Task: estimate the PBEsol+SOC result for PrRhNiSnSb in P4/nmm.
Answer: maximum spin magnetic moment on a single atom 1.931 μB and maximum absolute m_orb over all atomic sites 1.842 μB

Task: estimate the DFT-PBEsol result for KFeO3 in R-3.
Answer: maximum spin magnetic moment on a single atom 2.103 μB

Task: estimate the DFT-HSE06 result for Ti2W3O12 in Pbcn (on the lattice of In2W3O12).
Answer: maximum spin magnetic moment on a single atom 0.759 μB

Task: estimate the HSEsol result for K2RuF6 in P-3m1.
Answer: maximum spin magnetic moment on a single atom 1.645 μB

Q: What does DFT-r2SCAN give for LaNi2S4 in I41/a (spins ferromagnetic)?
A: The maximum spin magnetic moment on a single atom is 0.446 μB.

Task: estimate the DFT-r2SCAN result for U3O8 in Cmmm.
Answer: maximum spin magnetic moment on a single atom 1.040 μB

Q: What does DFT-r2SCAN give for Cs2UCl6 in P-3m1?
A: The maximum spin magnetic moment on a single atom is 2.046 μB.

Task: estimate the DFT-HSE06 result for MgCo2O3 in Cmmm.
Answer: maximum spin magnetic moment on a single atom 0.920 μB

Task: estimate the rVV10+U result for NiMoO4 in Cmcm (spins parallel).
Answer: maximum spin magnetic moment on a single atom 1.820 μB
As measured, NiMoO4 (C2/m) has an ordered moment of 1.62 μB (for Ni, 1.5 K, neutron powder diffraction).

Task: estimate the DFT-r2SCAN result for Re3Fe in P63/mmc (remark: doubtful).
Answer: maximum spin magnetic moment on a single atom 2.148 μB

Q: What does PBE+U give for Ni3PO7 in R3m?
A: The maximum spin magnetic moment on a single atom is 1.920 μB.

Q: What does DFT-HSE06 give for Ba4NiSbO8 in Cmmm?
A: The maximum spin magnetic moment on a single atom is 1.122 μB.